Experiment gives FeLa4S10Sb2 (Pbcm) a volume of 22.43 Å³/atom (293 K, diffraction). With RPBE, we obtain for FeLa4S10Sb2 in Pbcm a cell volume per atom of 24 Å³ per atom.
Experiment gives GdO3Sc (Pnma) a volume of 12.47 Å³/atom (diffraction). With r²SCAN+rVV10, we obtain for orthorhombic GdO3Sc a cell volume per atom of 12 Å³ per atom.
In experiments on Mg3O8P2 (P21/c), the volume is 12.18 Å³/atom (diffraction). With rVV10, we obtain for farringtonite Mg3O8P2 a cell volume per atom of 12 Å³ per atom.
In experiments on In6S7 (P21/m), the volume is 22.86 Å³/atom (diffraction). Calculations on In6S7 in P21/m with revPBE+D3 yield a cell volume per atom of 22 Å³ per atom.
Measurements on NiPr (Cmcm) find a volume of 22.06 Å³/atom (diffraction). With DFT (PBEsol), we obtain for NiPr in Cmcm a cell volume per atom of 21 Å³ per atom.
When Sb2Te3 (R-3m) is measured, the volume is 31.24 Å³/atom (diffraction). Calculations on alpha-Sb2Te3 with B3LYP (remark: it relaxed far from the starting structure) yield a cell volume per atom of 49 Å³ per atom.
Measurements on Cs2HgSe2 (Pbam) find a volume of 39.83 Å³/atom (100 K, diffraction). Calculations on Cs2HgSe2 in Pbam with r²SCAN0 yield a cell volume per atom of 42 Å³ per atom.
In experiments on Pb5Ge3O11 (P3), the volume is 16.76 Å³/atom (diffraction). With HSE06 hybrid DFT, we obtain for Pb5Ge3O11 in P3 a cell volume per atom of 18 Å³ per atom.